Simulation summary

| compound | space group | case | functional | remark | result | lab value |
|---|---|---|---|---|---|---|
| Lu₂AlGaB₈ | Amm2, no. 38 | neutral point defect Ga_Lu, supercell of 24 atoms | r2SCAN | - | mean outward shift of the defect site's first shell of neighbours 0.005 Å; largest shift of a host atom 0.156 Å | - |
| Hg₂AlIn₃Te₈ | C2, no. 5 | - | PBEsol | - | density 6.305 g/cm³; mean distance to the nearest neighbour 2.745 Å; lattice constant a 8.829 Å; lattice constant b 12.11 Å; lattice constant c 8.834 Å; β of the conventional cell 90.00 ° | - |
| WMoGe₂Si₂ | Amm2, no. 38 | - | PBE | - | energy of formation -0.2 eV/atom | - |
| ε-indium monoselenide | P6̄m2, no. 187 | - | PBE+D3(BJ) | - | calculated band gap 0.3 eV | band gap = 1.31 eV (4 K, near-band-edge photoluminescence peak) |
| ordered In₀.₈Ga₀.₂Sb (112̄0) | R3m, no. 160 | slab thickness = 9.1 Å | PBEsol | - | ionization energy 4.6 eV | - |
| rock salt scandium mononitride (001) | - | slab thickness = 6.7 Å | PBE | - | ionization energy 3.5 eV | - |
| ZnSiN2 | R3m | - | PBEsol | - | lattice constant a 3.055 Å; lattice constant c 15.47 Å | - |
| Hf6W6BiSb3 | R3 | - | PBE | - | density 14.92 g/cm³; mean distance to the nearest neighbour 2.739 Å; lattice constant a 7.539 Å; lattice constant c 18.64 Å; mean distance from Sb to its 12 nearest neighbours 2.977 Å; mean distance from Bi to its 12 nearest neighbours 3.029 Å | - |
| TaVRu₂ (110) | P4/mmm, no. 123 | slab thickness = 8.3 Å | PBE | doubtful: it includes the strain energy of another functional's geometry | surface energy 2.6 J/m2 | - |
| L10 PtZn (110) | - | slab thickness = 10.2 Å | PBE | - | density of states within about 0.2 eV of the Fermi level 0.356 states/eV per atom | - |
| V₂TaNbAs₄Br₄ | - | sheet | PBEsol | - | calculated band gap 0.0 eV | - |
| lanthanum lutetium oxide (LaLuO₃) | P3m1, no. 156 | (112̄0)-oriented surface, slab thickness = 3.8 Å | HSE06 | - | ionization energy 5.5 eV | - |
| AuInSn (112̄0) | R3̄m, no. 166 | slab thickness = 7.0 Å | PBEsol | - | calculated band gap 0.0 eV | - |
| TlGaAl₂ | P2/m, no. 10 | - | PBEsol | - | volume 20 Å³/atom | - |
| In₃P₂As | Pmm2, no. 25 | neutral point defect V_In (site 1 of 4), vs. pure elements, 24 atoms/cell | r2SCAN | - | defect formation energy 4.5 eV | - |
| HfSTe | - | sheet, +2% in-plane biaxial strain | LDA | doubtful | electron affinity 4.9 eV | - |
| ordered Sn₀.₇₅Si₀.₂₅O₂ | Cmmm, no. 65 | neutral point defect V_O (next to 1 Si), vs. pure elements, 24 atoms/cell | WC | - | defect formation energy 3.7 eV | - |
| ScNi₂Al₃ | P3̄m1, no. 164 | - | PBEsol | - | energy of formation -0.5 eV/atom | - |
| hexagonal WSi2 | P6222 | (0001) surface, 4.4 Å film | PBEsol | - | surface energy 2.3 J/m2 | - |
| sinoite (disilicon dinitride oxide) | - | (010)-oriented surface, slab thickness = 5.5 Å | PBE0@PBE | - | electron affinity 2.9 eV | - |
| titanium diselenide (TiSe₂) | - | neutral point defect V_Se in a sheet, Ti-rich limit, 36-atom supercell | r2SCAN | doubtful: it includes the strain energy of another functional's geometry | defect formation energy -0.1 eV | - |
| wurtzite GaSb | P63mc | (10-10) surface, 11.2 Å film | HSE06 | - | ionization energy 4.9 eV | GaSb (F-43m): ionisation energy = 4.76 eV |
| ordered MgS₀.₅Se₀.₅ (112̄0) | P3m1, no. 156 | slab thickness = 8.3 Å | HSE06@PBE | - | calculated smallest direct gap 4.006 eV | - |
| TiVSi₄ | P2₁/m, no. 11 | point defect W_V, 1/4 substitution | r2SCAN | - | lattice constant a 6.846 Å; lattice constant b 3.562 Å; lattice constant c 6.939 Å; mean distance from the doped site to its 10 nearest neighbours 2.657 Å; change in volume per atom 1.019 % | - |
| ordered Zr₀.₅Ti₀.₅O₂ (100) | I4̄m2, no. 119 | slab thickness = 7.8 Å | PBEsol | - | electron affinity 3.8 eV | - |
| Ca₂Mg₂CdO₅ | Immm, no. 71 | - | PBE | doubtful: it includes the strain energy of another functional's geometry | energy of mixing from Mg4CdO5 and Ca4CdO5 in the Immm structure 36.37 meV/atom | - |
| ordered KI₀.₇₅Cl₀.₂₅ | Im3̄m, no. 229 | - | WC | - | hole mass (harmonic mean over directions) 0.743 m_e | - |
| thorium diantimonide (ThSb₂) | P4/nmm, no. 129 | (100)-oriented surface, slab thickness = 6.5 Å | PBEsol | - | density of states within about 0.2 eV of the Fermi level 0.860 states/eV per atom | - |
| WMoS₂Se₂ | Cm, no. 8 | - | MACE-MPA-0+D3(BJ) (machine-learned potential) | - | volume 19 Å³/atom | - |
| ordered Ge₀.₂₅Si₀.₇₅ | R3m, no. 160 | neutral point defect Fᵢ, Si-rich limit, 32-atom supercell | PBEsol | - | defect formation energy -1.5 eV | - |
| BaSrHfTiO₆ | F4̄3m, no. 216 | point defect La_Ba, 1/4 substitution | PBEsol | - | calculated widest gap near the Fermi level 2.627 eV; calculated gap between filled and empty levels 0.000 eV | - |
| Ga₂AlP₂As | P3m1, no. 156 | - | PBE | - | volume 22 Å³/atom | - |